Relaxed structures from a DFT study of Ca on Ge's site in GeO2 (P3121)

They can include metastable forms and reference structures, such as a clean host or a free molecule. Learned potentials proposed many of the starting structures, and made any amorphous part.

A periodic cell (CaGe23O48, charge -2), relaxed in r2SCAN with forces of up to 0.21 eV/Å left:
72
Lattice="-4.9875 -8.6387 0 -9.9751 0 0 0 0 -11.3487" pbc="T T T"
O -11.496 -8.555 -11.309
Ge -3.829 -6.012 -11.261
Ge -10.927 -2.217 -11.134
O -4.392 -4.339 -10.985
O -9.337 -4.869 -10.769
O -1.516 -0.579 -10.81
O -6.287 -2.481 -10.098
O -8.521 -7.355 -9.996
O -4.288 -6.997 -9.936
O -11.414 -3.397 -9.896
Ge -5.383 -3.914 -9.579
Ca -7.905 -0.034 -9.48
Ge -2.474 -0.001 -9.461
Ge -10.372 -4.73 -9.338
O -6.427 -5.247 -9.026
O -9.306 -1.672 -8.979
O -3.522 -1.298 -8.932
O -11.291 -6.152 -8.833
O -6.517 -8.057 -8.106
O -4.362 -3.769 -8.139
O -9.386 -4.317 -7.922
Ge -5.96 -6.419 -7.771
Ge -8.834 -2.643 -7.646
O -6.536 -0.085 -7.629
Ge -3.585 -2.323 -7.508
Ge -11.029 -7.081 -7.303
O -7.085 -2.713 -7.256
O -4.315 -6.694 -7.18
O -9.296 -7.07 -6.979
O -2.01 -2.785 -6.89
O -6.817 -5.892 -6.28
O -4.527 -1.547 -6.246
O -9.406 -2.046 -6.063
Ge -6.297 -1.649 -6.072
O -11.839 -6.141 -6.014
Ge -8.438 -6.23 -5.693
Ge -3.593 -6.179 -5.649
Ge -11.054 -2.19 -5.499
O -4.122 -4.555 -5.233
O -6.948 -0.268 -5.177
O -9.272 -4.819 -5.06
O -1.561 -0.529 -5.146
O -6.305 -2.775 -4.585
O -13.984 -7.282 -4.313
O -8.538 -7.298 -4.287
O -11.295 -3.243 -4.106
Ge -5.262 -4.024 -3.97
Ge -12.957 -8.633 -3.787
Ge -7.531 -8.631 -3.787
Ge -10.253 -4.601 -3.591
O -6.295 -5.386 -3.453
O -3.528 -1.345 -3.293
O -8.993 -1.344 -3.25
O -11.288 -5.858 -2.983
O -4.272 -3.812 -2.506
O -11.923 -8.368 -2.405
O -6.557 -8.093 -2.425
O -9.105 -4.068 -2.336
Ge -6.055 -6.441 -2.062
Ge -8.569 -2.447 -1.918
Ge -3.416 -2.409 -1.884
O -6.836 -2.499 -1.563
Ge -11.273 -6.993 -1.5
O -4.409 -6.603 -1.498
O -9.5 -7.079 -1.335
O -1.798 -2.744 -1.288
O -6.987 -5.849 -0.67
O -4.28 -1.572 -0.598
O -9.279 -1.936 -0.378
O -12.061 -5.927 -0.316
Ge -6.012 -1.561 -0.283
Ge -8.566 -6.314 -0.062

A periodic cell (CaGe23O48), relaxed in r2SCAN with forces of up to 0.27 eV/Å left:
72
Lattice="-4.9875 -8.6387 0 -9.9751 0 0 0 0 -11.3487" pbc="T T T"
Ge -8.542 -6.13 -11.279
O -4.336 -4.256 -11.224
Ge -5.965 -1.795 -10.895
O -8.942 -4.518 -10.732
O -1.568 -0.423 -10.698
O -6.714 -0.169 -10.195
O -11.421 -3.241 -10.107
O -8.787 -7.334 -9.981
O -4.146 -6.414 -9.939
O -6.017 -2.999 -9.659
Ge -5.035 -4.565 -9.57
Ca -9.149 -0.039 -9.519
Ge -2.769 -0.011 -9.458
Ge -10.028 -4.11 -9.36
O -11.017 -5.671 -9.278
O -9.182 -2.283 -8.974
O -3.802 -1.34 -8.968
O -6.428 -5.453 -8.855
O -11.698 -8.511 -8.729
O -6.587 -8.245 -8.191
O -3.961 -4.152 -8.188
Ge -10.981 -6.867 -8.032
O -9.332 -4.429 -7.697
Ge -3.574 -2.532 -7.654
Ge -6.217 -6.622 -7.562
Ge -8.679 -2.807 -7.348
O -9.462 -7.203 -7.146
O -4.545 -7.051 -7.146
O -1.887 -2.587 -7.121
O -6.963 -2.76 -7.006
O -11.912 -6.373 -6.581
O -4.412 -1.891 -6.237
O -7.066 -6.094 -6.133
O -9.42 -1.743 -6.122
Ge -13.512 -6.373 -5.862
Ge -8.787 -6.285 -5.761
Ge -6.067 -2.051 -5.67
Ge -1.15 -1.894 -5.67
O -4.158 -4.808 -5.292
O -6.644 -0.458 -5.205
O -1.846 -0.348 -5.204
O -9.179 -4.665 -5.137
O -13.623 -7.338 -4.384
O -8.92 -7.305 -4.307
O -6.216 -3.088 -4.255
O -11.25 -2.922 -4.24
Ge -5.139 -4.422 -3.858
Ge -12.587 -8.632 -3.793
Ge -7.853 -8.61 -3.799
Ge -10.136 -4.184 -3.724
O -6.225 -5.702 -3.333
O -11.186 -5.54 -3.335
O -3.925 -1.284 -3.285
O -8.628 -1.284 -3.182
O -6.822 -8.266 -2.395
O -11.6 -8.179 -2.4
O -4.189 -3.928 -2.449
O -9.163 -3.807 -2.282
Ge -6.104 -6.736 -1.909
Ge -11.023 -6.587 -1.929
Ge -3.776 -2.311 -1.845
Ge -8.513 -2.256 -1.71
O -2.059 -2.517 -1.464
O -4.406 -6.92 -1.443
O -9.369 -6.753 -1.363
O -6.912 -2.268 -0.994
O -11.92 -5.889 -0.588
O -6.853 -6.063 -0.453
O -9.515 -1.592 -0.406
O -4.452 -1.438 -0.433
Ge -3.653 -5.868 -0.208
Ge -1.22 -2.039 -0.013

A periodic cell (CaGe23O48, charge +2), relaxed in r2SCAN with forces of up to 0.25 eV/Å left:
72
Lattice="-4.9875 -8.6387 0 -9.9751 0 0 0 0 -11.3487" pbc="T T T"
Ge -11.071 -2.319 -11.209
O -7.045 -0.531 -11.127
O -4.066 -4.721 -10.771
O -9.241 -4.941 -10.73
O -8.472 -0.2 -10.683
O -1.382 -0.681 -10.612
O -13.361 -7.575 -10.111
O -8.476 -7.516 -10.099
O -6.45 -3.169 -10.076
O -11.364 -3.42 -9.85
Ca -10.57 -8.424 -9.596
Ge -5.292 -4.393 -9.541
Ge -2.452 -0.13 -9.363
Ge -10.309 -4.744 -9.342
O -6.125 -5.883 -9.106
O -3.792 -1.231 -8.93
O -11.143 -6.231 -8.81
O -4.473 -3.89 -8.067
O -9.248 -4.267 -8.021
O -6.632 -8.306 -7.879
Ge -5.986 -6.695 -7.542
Ge -3.79 -2.371 -7.535
O -6.488 -0.081 -7.541
Ge -11.199 -7.029 -7.124
O -2.113 -2.571 -7.063
O -4.348 -6.835 -6.958
O -7.19 -2.664 -7.038
O -9.44 -7.053 -6.843
Ge -8.805 -3.215 -6.73
O -6.908 -5.829 -6.294
O -4.588 -1.595 -6.187
O -9.651 -1.814 -6.122
O -11.964 -5.867 -6.049
Ge -6.346 -1.491 -5.962
Ge -8.482 -6.233 -5.654
Ge -1.381 -1.848 -5.636
Ge -3.686 -6.049 -5.51
O -9.192 -4.535 -5.348
O -4.274 -4.427 -5.2
O -1.878 -0.258 -5.107
O -6.964 -0.053 -5.122
O -6.457 -2.629 -4.468
O -11.505 -3.023 -4.307
O -13.941 -7.105 -4.116
O -8.659 -7.016 -4.103
Ge -10.401 -4.318 -3.929
Ge -5.406 -3.914 -3.914
Ge -12.909 -8.474 -3.657
Ge -7.719 -8.44 -3.612
O -11.24 -5.763 -3.419
O -6.303 -5.379 -3.415
O -9.009 -1.157 -3.192
O -3.812 -1.07 -3.096
O -9.33 -4.006 -2.593
O -4.439 -3.699 -2.43
O -11.768 -8.226 -2.335
O -6.599 -8.033 -2.334
Ge -5.955 -6.415 -2.035
Ge -8.744 -2.454 -2.036
Ge -10.972 -6.71 -1.937
Ge -3.731 -2.235 -1.779
O -7.04 -2.781 -1.69
O -4.314 -6.773 -1.486
O -9.327 -7.052 -1.39
O -2.099 -2.645 -1.27
O -6.8 -5.81 -0.575
O -11.736 -5.996 -0.494
O -9.409 -2.247 -0.42
O -4.717 -1.658 -0.397
Ge -6.399 -2.193 -0.186
Ge -8.398 -6.306 -0.07
Ge -13.432 -6.239 -0.062

A periodic cell (CaGe23O48, charge +4), relaxed in r2SCAN with forces of up to 0.19 eV/Å left:
72
Lattice="-4.9875 -8.6387 0 -9.9751 0 0 0 0 -11.3487" pbc="T T T"
Ge -8.483 -6.111 -11.341
Ge -1.188 -1.939 -11.278
Ge -6.359 -2.201 -11.229
O -9.267 -4.623 -10.853
O -4.001 -4.506 -10.782
O -1.793 -0.344 -10.846
O -7.272 -0.744 -10.695
Ca -11.055 -7.52 -10.603
O -8.767 -7.266 -9.991
O -6.412 -3.279 -9.869
O -11.196 -2.896 -9.789
Ge -5.175 -4.458 -9.451
Ge -10.229 -4.297 -9.401
Ge -2.78 -0.009 -9.426
O -6.001 -5.971 -9.126
O -8.947 -0.042 -9.09
O -11.216 -5.75 -9.038
O -3.883 -1.322 -9.021
O -7.918 -0.634 -9.01
O -11.421 -8.376 -8.354
O -9.099 -4.15 -8.07
O -6.799 -8.342 -7.985
O -4.299 -3.994 -8.007
Ge -6.075 -6.792 -7.563
Ge -3.701 -2.386 -7.611
Ge -11.172 -6.775 -7.548
O -2.025 -2.619 -7.118
O -9.499 -7.017 -7.046
O -4.453 -7.039 -6.946
Ge -8.672 -3.247 -6.659
O -6.978 -2.875 -6.733
O -6.987 -5.935 -6.304
O -11.985 -5.972 -6.241
O -9.535 -1.807 -6.175
O -4.462 -1.657 -6.192
Ge -8.588 -6.331 -5.723
Ge -1.281 -1.845 -5.738
Ge -3.631 -6.248 -5.604
Ge -6.062 -1.916 -5.548
O -9.144 -4.56 -5.361
O -6.76 -0.343 -5.184
O -1.845 -0.272 -5.202
O -4.169 -4.646 -5.082
O -11.388 -2.912 -4.315
O -13.716 -7.246 -4.157
O -8.764 -7.185 -4.194
O -6.131 -2.853 -4.032
Ge -10.277 -4.184 -3.924
Ge -7.787 -8.611 -3.752
Ge -5.26 -4.333 -3.753
Ge -12.71 -8.631 -3.741
O -11.133 -5.694 -3.664
O -6.313 -5.667 -3.356
O -8.74 -1.354 -3.298
O -3.861 -1.292 -3.232
O -9.309 -3.986 -2.485
O -11.655 -8.201 -2.369
O -6.781 -8.295 -2.333
Ge -10.973 -6.588 -2.172
O -4.244 -3.977 -2.191
Ge -6.129 -6.722 -1.944
Ge -8.687 -2.43 -1.908
Ge -3.777 -2.198 -1.736
O -4.441 -6.752 -1.431
O -7.068 -2.833 -1.351
O -9.545 -6.942 -1.188
O -2.194 -2.692 -1.182
O -11.928 -5.761 -0.874
Ge -3.65 -5.269 -0.944
O -6.874 -5.881 -0.575
O -9.555 -1.731 -0.559
O -4.782 -1.57 -0.437

A periodic cell (CaGe23O48, charge +4, atomic moments summing to 1.6 μB), relaxed in r2SCAN with forces of up to 0.44 eV/Å left:
72
Lattice="-4.9875 -8.6387 0 -9.9751 0 0 0 0 -11.3487" pbc="T T T"
Ge -8.522 -6.108 -11.311
Ge -6.359 -2.237 -11.305
Ge -1.208 -1.892 -11.303
O -9.282 -4.595 -10.858
O -1.876 -0.324 -10.862
O -4.001 -4.508 -10.781
O -7.244 -0.768 -10.762
Ca -11.15 -7.475 -10.492
O -8.811 -7.232 -9.936
O -6.417 -3.277 -9.912
O -11.209 -2.847 -9.809
Ge -5.182 -4.439 -9.456
Ge -7.783 -8.606 -9.401
Ge -10.211 -4.218 -9.401
O -8.189 -1.147 -9.436
O -9.199 -0.464 -9.446
O -6.006 -5.949 -9.116
O -11.183 -5.661 -8.965
O -3.948 -1.229 -8.96
O -11.478 -8.227 -8.111
O -9.076 -4.079 -8.071
O -6.781 -8.319 -7.977
O -4.303 -3.956 -8.02
Ge -5.99 -6.8 -7.57
Ge -3.706 -2.355 -7.607
Ge -11.031 -6.598 -7.435
O -2.015 -2.579 -7.16
O -4.333 -7.011 -7.021
O -9.365 -6.91 -7
O -6.941 -2.867 -6.706
Ge -8.64 -3.198 -6.647
O -6.823 -5.947 -6.239
O -9.526 -1.78 -6.159
O -4.433 -1.651 -6.158
O -11.923 -5.868 -6.147
Ge -1.275 -1.85 -5.753
Ge -8.435 -6.279 -5.658
Ge -13.57 -6.241 -5.615
Ge -6.034 -1.908 -5.514
O -9.075 -4.535 -5.335
O -1.821 -0.28 -5.192
O -4.176 -4.656 -5.086
O -6.727 -0.337 -5.149
O -11.405 -2.959 -4.366
O -13.724 -7.256 -4.183
O -8.707 -7.166 -4.165
O -6.109 -2.863 -4.011
Ge -10.285 -4.21 -3.933
Ge -5.263 -4.362 -3.754
Ge -12.722 -8.638 -3.739
Ge -7.769 -8.625 -3.748
O -11.119 -5.726 -3.637
O -6.339 -5.671 -3.337
O -8.745 -1.377 -3.325
O -3.859 -1.301 -3.258
O -9.375 -3.986 -2.465
O -6.775 -8.318 -2.32
O -11.69 -8.216 -2.348
O -4.226 -4.003 -2.203
Ge -10.991 -6.615 -2.136
Ge -6.161 -6.731 -1.925
Ge -8.714 -2.436 -1.92
Ge -3.764 -2.218 -1.77
O -4.47 -6.764 -1.425
O -7.104 -2.907 -1.386
O -2.176 -2.683 -1.212
O -9.587 -6.975 -1.123
Ge -3.67 -5.287 -0.94
O -11.955 -5.793 -0.841
O -6.911 -5.903 -0.552
O -9.57 -1.689 -0.585
O -4.782 -1.609 -0.48

A periodic cell (CaGe23O48, charge -1, atomic moments summing to 0.9 μB), relaxed in r2SCAN with forces of up to 0.13 eV/Å left:
72
Lattice="-4.9875 -8.6387 0 -9.9751 0 0 0 0 -11.3487" pbc="T T T"
Ge -8.551 -6.129 -11.26
O -4.237 -4.232 -11.242
Ge -6.092 -1.887 -11.109
O -1.626 -0.399 -10.78
O -9 -4.525 -10.737
O -6.909 -0.398 -10.611
O -11.402 -3.192 -10.084
O -4.198 -6.384 -9.957
O -8.758 -7.296 -9.939
O -6.066 -3.054 -9.813
Ge -5.039 -4.546 -9.613
Ge -7.733 -8.637 -9.468
Ca -13.826 -8.629 -9.443
Ge -10.028 -4.09 -9.321
O -11.047 -5.589 -9.122
O -9.177 -2.247 -8.976
O -3.771 -1.332 -8.982
O -6.411 -5.435 -8.831
O -11.884 -8.24 -8.309
O -6.589 -8.241 -8.174
O -4.002 -4.11 -8.205
Ge -11.065 -6.75 -7.82
O -9.226 -4.402 -7.696
Ge -3.555 -2.509 -7.672
Ge -6.172 -6.623 -7.568
Ge -8.61 -2.769 -7.379
O -9.493 -7.148 -7.05
O -4.497 -7.022 -7.125
O -1.866 -2.597 -7.144
O -6.893 -2.685 -7.046
O -11.902 -6.068 -6.371
O -4.362 -1.855 -6.231
O -7.006 -6.115 -6.113
O -9.381 -1.779 -6.105
Ge -13.532 -6.318 -5.796
Ge -8.718 -6.299 -5.712
Ge -6.028 -1.979 -5.689
Ge -11.091 -1.938 -5.686
O -4.278 -4.787 -5.281
O -6.631 -0.401 -5.196
O -1.766 -0.382 -5.187
O -9.154 -4.697 -5.095
O -13.667 -7.343 -4.357
O -8.84 -7.332 -4.268
O -11.296 -3.006 -4.294
O -6.242 -3.015 -4.273
Ge -5.224 -4.384 -3.845
Ge -7.635 -0.006 -3.794
Ge -2.794 -0.011 -3.787
Ge -10.205 -4.272 -3.744
O -11.224 -5.64 -3.316
O -6.313 -5.65 -3.293
O -3.851 -1.329 -3.308
O -8.676 -1.312 -3.237
O -4.178 -3.96 -2.49
O -6.753 -8.272 -2.389
O -11.627 -8.247 -2.386
O -9.263 -3.866 -2.305
Ge -11.02 -6.67 -1.895
Ge -6.11 -6.712 -1.895
Ge -3.744 -2.362 -1.861
Ge -8.555 -2.33 -1.79
O -4.4 -6.867 -1.474
O -2.034 -2.554 -1.46
O -9.356 -6.8 -1.346
O -6.926 -2.573 -1.208
O -11.888 -5.96 -0.542
O -9.5 -1.622 -0.47
O -4.521 -1.493 -0.535
O -6.862 -6.042 -0.442
Ge -3.629 -5.868 -0.208
Ge -1.196 -2.02 -0.016

A periodic cell (CaGe23O48, charge +1, atomic moments summing to 0.9 μB), relaxed in r2SCAN with forces of up to 0.12 eV/Å left:
72
Lattice="-4.9875 -8.6387 0 -9.9751 0 0 0 0 -11.3487" pbc="T T T"
Ge -13.612 -6.916 -11.131
O -9.231 -4.643 -10.874
O -7.039 -0.816 -10.9
O -1.649 -0.378 -10.864
O -4.027 -5.324 -10.52
O -6.29 -3.435 -10.212
O -11.43 -3.061 -10.096
O -8.566 -7.248 -9.959
Ca -10.698 -8.108 -9.82
O -13.861 -7.944 -9.499
Ge -5.203 -4.56 -9.453
Ge -10.209 -4.167 -9.462
O -8.896 -0.695 -9.461
Ge -7.547 -8.608 -9.422
O -3.856 -1.105 -8.953
O -6.295 -5.791 -8.842
O -10.978 -5.604 -8.803
O -9.156 -3.292 -8.374
O -4.287 -3.869 -8.116
O -6.603 -8.347 -7.964
O -11.803 -8.069 -7.937
Ge -8.59 -1.728 -7.805
Ge -3.676 -2.305 -7.623
Ge -6.064 -6.755 -7.387
Ge -11.125 -6.617 -7.301
O -6.964 -2.191 -7.314
O -1.976 -2.517 -7.197
O -9.414 -6.944 -6.942
O -4.376 -6.87 -6.939
O -9.506 -1.318 -6.35
O -4.468 -1.677 -6.181
O -6.91 -6.019 -6.032
O -11.913 -5.802 -5.948
Ge -6.173 -1.823 -5.764
Ge -1.143 -1.833 -5.791
Ge -8.589 -6.248 -5.556
Ge -3.618 -6.156 -5.514
O -9.336 -4.703 -5.181
O -6.743 -0.269 -5.172
O -1.841 -0.322 -5.2
O -4.3 -4.592 -5.133
O -6.469 -3.008 -4.467
O -11.296 -2.938 -4.41
O -8.811 -7.256 -4.127
O -13.775 -7.239 -4.13
Ge -12.742 -8.62 -3.758
Ge -10.401 -4.34 -3.821
Ge -5.401 -4.25 -3.798
Ge -2.807 -0.008 -3.758
O -8.822 -1.321 -3.365
O -6.267 -5.705 -3.286
O -3.905 -1.306 -3.31
O -11.441 -5.589 -3.071
O -11.649 -8.34 -2.397
O -6.768 -8.316 -2.357
O -9.36 -3.995 -2.443
O -4.413 -3.917 -2.369
Ge -8.664 -2.449 -2.017
Ge -6.039 -6.78 -1.906
Ge -3.709 -2.371 -1.922
Ge -11.093 -6.782 -1.806
O -6.99 -2.848 -1.629
O -2.017 -2.595 -1.514
O -4.435 -7.274 -1.306
O -9.42 -6.963 -1.264
O -9.459 -1.797 -0.584
O -6.799 -5.999 -0.502
O -4.548 -1.785 -0.478
O -11.886 -6.68 -0.176
Ge -6.245 -2.239 -0.15
Ge -1.157 -1.975 -0.111
Ge -8.47 -6.135 -0.013

A periodic cell (CaGe23O48, charge +3, atomic moments summing to 0.8 μB), relaxed in r2SCAN with forces of up to 0.34 eV/Å left:
72
Lattice="-4.9875 -8.6387 0 -9.9751 0 0 0 0 -11.3487" pbc="T T T"
Ge -8.553 -6.123 -11.311
Ge -6.363 -2.186 -11.306
Ge -1.191 -1.903 -11.294
O -7.297 -0.733 -10.873
O -1.854 -0.322 -10.882
O -9.294 -4.607 -10.847
O -4.027 -4.503 -10.766
Ca -11.209 -7.487 -10.341
O -8.814 -7.254 -9.947
O -6.403 -3.205 -9.895
O -11.169 -2.836 -9.797
O -9.303 -0.593 -9.471
Ge -7.779 -8.616 -9.423
Ge -5.208 -4.405 -9.441
Ge -10.205 -4.236 -9.364
O -8.196 -1.056 -9.39
O -6.07 -5.893 -9.097
O -3.848 -1.329 -9.029
O -11.198 -5.609 -8.902
O -11.518 -8.221 -8.274
O -8.985 -3.991 -8.121
O -6.79 -8.303 -7.994
O -4.316 -3.963 -7.997
Ge -6.034 -6.769 -7.56
Ge -3.671 -2.372 -7.614
Ge -11.095 -6.785 -7.476
O -1.992 -2.613 -7.126
O -4.382 -6.99 -7.025
O -9.373 -6.877 -7.022
O -6.924 -2.884 -6.669
Ge -8.631 -3.188 -6.639
O -6.851 -5.937 -6.21
O -4.397 -1.647 -6.173
O -11.893 -5.949 -6.141
O -9.518 -1.772 -6.138
Ge -8.486 -6.271 -5.68
Ge -1.265 -1.853 -5.728
Ge -13.547 -6.261 -5.64
Ge -6 -1.893 -5.528
O -9.098 -4.515 -5.331
O -1.82 -0.277 -5.194
O -4.15 -4.677 -5.079
O -6.689 -0.326 -5.147
O -11.39 -2.94 -4.322
O -13.754 -7.294 -4.214
O -8.714 -7.151 -4.165
O -6.049 -2.839 -4.012
Ge -10.293 -4.226 -3.919
Ge -7.767 -8.6 -3.753
Ge -5.242 -4.36 -3.761
Ge -7.733 -0.005 -3.758
O -11.156 -5.717 -3.595
O -6.347 -5.635 -3.316
O -8.702 -1.415 -3.349
O -3.829 -1.296 -3.257
O -9.345 -4.007 -2.472
O -11.71 -8.219 -2.357
O -6.759 -8.296 -2.334
O -4.211 -4 -2.203
Ge -11.013 -6.626 -2.101
Ge -6.169 -6.706 -1.913
Ge -8.682 -2.458 -1.929
Ge -3.753 -2.216 -1.77
O -4.474 -6.74 -1.427
O -7.082 -2.93 -1.374
O -9.564 -6.977 -1.168
O -2.179 -2.701 -1.187
Ge -3.669 -5.271 -0.92
O -11.961 -5.788 -0.811
O -9.58 -1.694 -0.636
O -6.929 -5.913 -0.533
O -4.772 -1.599 -0.493

A periodic cell (CaGe23O48, charge +2), relaxed in r2SCAN with forces of up to 0.29 eV/Å left:
72
Lattice="-4.9875 -8.6387 0 -9.9751 0 0 0 0 -11.3487" pbc="T T T"
Ge -8.51 -6.246 -11.297
O -4.419 -4.613 -10.972
O -1.366 -0.484 -10.698
O -8.901 -4.682 -10.635
O -11.327 -3.318 -10.327
O -6.102 -2.93 -10.173
O -8.717 -7.459 -10.02
O -13.628 -7.17 -9.962
O -12.399 -8.012 -9.773
Ge -2.662 -0.115 -9.543
Ge -5.344 -4.288 -9.357
Ge -10.06 -4.208 -9.382
O -11.231 -5.525 -9.058
O -6.316 -5.675 -8.966
O -3.669 -1.454 -9.046
O -9.368 -2.685 -8.655
Ca -9.309 -0.43 -8.521
O -12.151 -8.048 -8.382
O -6.569 -8.292 -8.166
O -4.247 -4.015 -8.025
Ge -11.182 -6.612 -7.701
O -9.108 -4.872 -7.572
Ge -3.609 -2.421 -7.578
Ge -6.212 -6.676 -7.502
O -9.723 -7.28 -6.972
O -4.544 -6.971 -6.983
Ge -8.797 -3.204 -6.981
O -7.066 -2.798 -6.983
O -1.965 -2.629 -7.01
O -12.013 -5.945 -6.29
O -4.53 -1.656 -6.297
O -9.511 -1.704 -6.219
O -7.076 -6.035 -6.148
Ge -8.852 -6.054 -5.972
Ge -6.162 -1.935 -5.72
Ge -3.64 -6.21 -5.628
Ge -1.219 -1.787 -5.64
O -1.806 -0.158 -5.352
O -6.861 -0.366 -5.322
O -9.203 -4.371 -5.228
O -4.195 -4.622 -5.09
O -8.886 -6.976 -4.392
O -13.747 -7.288 -4.241
O -6.247 -2.884 -4.241
O -11.339 -2.822 -4.222
Ge -7.824 -8.303 -3.984
Ge -12.656 -8.603 -3.791
Ge -5.213 -4.189 -3.711
Ge -10.207 -4.092 -3.738
O -3.753 -1.122 -3.501
O -11.215 -5.485 -3.368
O -6.225 -5.514 -3.202
O -8.611 -1.315 -3.168
O -11.567 -8.161 -2.472
O -6.804 -8.154 -2.532
O -9.192 -3.884 -2.326
O -4.251 -3.65 -2.252
Ge -3.298 -2.071 -2.11
Ge -10.971 -6.576 -1.999
Ge -6.072 -6.691 -1.905
Ge -8.359 -2.412 -1.803
O -1.631 -2.364 -1.671
O -6.686 -2.89 -1.559
O -4.377 -6.916 -1.434
O -9.333 -6.802 -1.411
O -11.845 -5.896 -0.594
O -4.154 -1.682 -0.584
O -6.814 -6.101 -0.423
Ge -5.341 -2.986 -0.447
O -9.148 -1.782 -0.349
Ge -13.496 -6.126 -0.124
Ge -10.885 -2.044 -0.083

A periodic cell (CaGe23O48, charge +4, net moment 2 μB), relaxed in HSE06 with forces of up to 0.47 eV/Å left:
72
Lattice="-4.9875 -8.6387 0 -9.9751 0 0 0 0 -11.3487" pbc="T T T"
Ge -8.552 -6.15 -11.323
Ge -6.336 -2.196 -11.336
Ge -1.186 -1.913 -11.286
O -9.264 -4.658 -10.813
O -3.997 -4.57 -10.772
O -1.839 -0.372 -10.824
O -7.164 -0.742 -10.74
Ca -11.177 -7.41 -10.453
O -8.808 -7.287 -9.983
O -6.363 -3.259 -9.986
O -11.135 -2.871 -9.822
Ge -5.168 -4.399 -9.474
O -9.123 -0.492 -9.458
Ge -7.769 -8.613 -9.415
Ge -10.165 -4.223 -9.386
O -8.143 -1.155 -9.449
O -5.999 -5.867 -9.091
O -11.153 -5.623 -8.93
O -3.896 -1.224 -8.944
O -11.591 -8.123 -8.114
O -9.069 -4.052 -8.058
O -4.3 -3.899 -8.065
O -6.79 -8.244 -8.027
Ge -6.016 -6.752 -7.594
Ge -3.707 -2.336 -7.603
Ge -11.072 -6.552 -7.415
O -2.05 -2.556 -7.126
O -4.399 -6.972 -7.002
O -9.443 -6.898 -6.966
Ge -8.647 -3.238 -6.614
O -6.975 -2.895 -6.641
O -6.891 -5.962 -6.282
O -11.987 -5.855 -6.159
O -4.49 -1.662 -6.199
O -9.55 -1.859 -6.131
Ge -8.46 -6.312 -5.672
Ge -1.275 -1.911 -5.726
Ge -3.63 -6.246 -5.619
Ge -6.043 -1.933 -5.508
O -9.078 -4.574 -5.322
O -1.804 -0.363 -5.165
O -4.213 -4.7 -5.061
O -6.738 -0.392 -5.136
O -11.396 -3.042 -4.385
O -13.701 -7.28 -4.228
O -8.656 -7.215 -4.211
O -6.041 -2.856 -4.01
Ge -10.257 -4.228 -3.915
Ge -7.735 -0.003 -3.762
Ge -2.744 -0.002 -3.755
Ge -5.253 -4.355 -3.738
O -11.029 -5.745 -3.611
O -6.336 -5.617 -3.3
O -8.743 -1.334 -3.295
O -3.783 -1.303 -3.228
O -9.347 -3.926 -2.492
O -6.756 -8.27 -2.359
O -11.714 -8.193 -2.394
O -4.199 -3.994 -2.204
Ge -11.029 -6.628 -2.131
Ge -6.176 -6.705 -1.936
Ge -8.711 -2.4 -1.925
Ge -3.725 -2.223 -1.77
O -4.514 -6.72 -1.427
O -7.125 -2.838 -1.376
O -2.175 -2.673 -1.168
O -9.657 -6.96 -1.102
O -12.004 -5.802 -0.882
Ge -3.693 -5.284 -0.943
O -6.976 -5.952 -0.583
O -9.581 -1.712 -0.594
O -4.764 -1.641 -0.52

A periodic cell (CaGe23O48, charge +3, net moment 1 μB), relaxed in HSE06 with forces of up to 0.37 eV/Å left:
72
Lattice="-4.9875 -8.6387 0 -9.9751 0 0 0 0 -11.3487" pbc="T T T"
Ge -8.585 -6.155 -11.32
Ge -1.165 -1.911 -11.275
O -7.187 -0.722 -10.904
O -9.272 -4.659 -10.806
O -3.993 -4.587 -10.759
O -1.81 -0.36 -10.829
Ca -11.274 -7.437 -10.273
O -8.818 -7.299 -9.996
O -6.335 -3.21 -10.02
O -11.103 -2.857 -9.816
Ge -5.175 -4.37 -9.48
Ge -7.766 -8.601 -9.433
Ge -10.157 -4.23 -9.351
O -8.139 -1.257 -9.343
O -9.161 -0.699 -9.287
O -6.043 -5.812 -9.077
O -3.834 -1.267 -8.995
O -11.154 -5.558 -8.868
O -11.721 -8.076 -8.261
O -8.973 -3.944 -8.116
O -4.309 -3.882 -8.063
O -6.807 -8.21 -8.037
Ge -6.054 -6.709 -7.586
Ge -3.691 -2.326 -7.619
Ge -11.168 -6.721 -7.454
O -2.035 -2.541 -7.126
O -9.481 -6.897 -6.98
O -4.452 -6.939 -6.989
Ge -8.63 -3.244 -6.601
O -6.956 -2.91 -6.59
O -6.942 -5.94 -6.274
O -4.469 -1.64 -6.216
O -11.967 -5.908 -6.14
O -9.538 -1.875 -6.096
Ge -8.523 -6.323 -5.702
Ge -1.268 -1.919 -5.717
Ge -3.614 -6.252 -5.634
Ge -6.016 -1.905 -5.511
O -9.102 -4.573 -5.32
O -1.77 -0.359 -5.164
O -4.214 -4.709 -5.062
O -6.726 -0.377 -5.126
O -11.419 -3.059 -4.386
O -13.729 -7.293 -4.239
O -8.648 -7.214 -4.219
O -5.97 -2.813 -3.999
Ge -10.278 -4.248 -3.916
Ge -12.736 -8.636 -3.767
Ge -7.706 -8.619 -3.765
Ge -5.239 -4.341 -3.74
O -11.039 -5.76 -3.583
O -6.347 -5.569 -3.268
O -8.741 -1.341 -3.303
O -3.728 -1.306 -3.246
O -9.365 -3.919 -2.5
O -11.74 -8.198 -2.388
O -6.732 -8.244 -2.371
O -4.162 -4.001 -2.215
Ge -11.033 -6.647 -2.101
Ge -6.19 -6.674 -1.918
Ge -8.702 -2.407 -1.929
Ge -3.687 -2.237 -1.796
O -4.52 -6.706 -1.425
O -7.108 -2.864 -1.415
O -9.609 -6.959 -1.163
O -2.14 -2.671 -1.173
O -11.994 -5.802 -0.863
Ge -3.678 -5.289 -0.93
O -6.987 -5.964 -0.551
O -9.567 -1.711 -0.602
O -4.73 -1.661 -0.558
Ge -6.324 -2.165 -0.039
